First-principles data

[HSE06] Hf6O16PbSr2 (R-3, no. 148): cell volume per atom = 12.7 Å³ per atom
[r2SCAN] LiMnMoO4F (C2/c): cell volume per atom = 13.2 Å³ per atom
[r2SCAN] FeMnSi5 (P4/nmm, no. 129): cell volume per atom = 13.1 Å³ per atom
[r2SCAN+rVV10] Cl13PRe2 (P2_1/m, no. 11): cell volume per atom = 25.7 Å³ per atom
[r2SCAN] Ta2O2N (P1), no spin: cell volume per atom = 11.6 Å³ per atom
[r2SCAN+U] Cu3O6W (Pa-3, no. 205): cell volume per atom = 11.8 Å³ per atom; vs experiment: volume 11.75 Å³/atom (diffraction)
[r2SCAN+rVV10] As5MoTi2 (C2/m, no. 12): cell volume per atom = 17.5 Å³ per atom
[r2SCAN] O7Ti5 (C2/m, no. 12): cell volume per atom = 10.1 Å³ per atom